UB4 (P4/mbm): theory against experiment

Volume. Calculations give 10.4 Å³/atom with vdW-DF2, 10.1 Å³/atom with r²SCAN, 10.09 Å³/atom with PBE0, 10.29 Å³/atom with LAK, 10.03 Å³/atom with r2SCAN+rVV10, 9.35 Å³/atom with LDA, 9.68 Å³/atom with rev-vdW-DF2, 9.94 Å³/atom with rVV10, 10.19 Å³/atom with BLYP, 9.74 Å³/atom with PBE, 9.51 Å³/atom with PBEsol, 10.09 Å³/atom with HSE06, 9.81 Å³/atom with optB88-vdW and 9.8 Å³/atom with r2SCAN-L. In the lab it is 9.97 Å³/atom (diffraction) and 9.96 Å³/atom (diffraction).

Young's modulus. Calculations give 423 GPa with r²SCAN. Measurements give 440 GPa (298 K), 441.3 GPa (293 K) and 432.5 GPa (polycrystal, resonant ultrasound).

Band gap. Calculations give 0.00 eV with r²SCAN, 0.00 eV with PBE and 0.00 eV with r2SCAN+rVV10. Experiment gives 0 eV (a metal, no gap).

Poisson's ratio. Calculations give 0.12 with r²SCAN. Measurements give 0.15 (polycrystal, resonant ultrasound spectroscopy).

Debye temperature. Calculations give 682 K with r²SCAN. Measurements give 686.4 K (polycrystal, from elastic constants, resonant ultrasound).

Cohesive energy. Calculations give 6.61 eV/atom with r²SCAN, 6.76 eV/atom with PBE and 6.8 eV/atom with r2SCAN+rVV10. In the lab it is 6.36 eV per atom (tetragonal, atomization energy from thermochemical data at 298 K).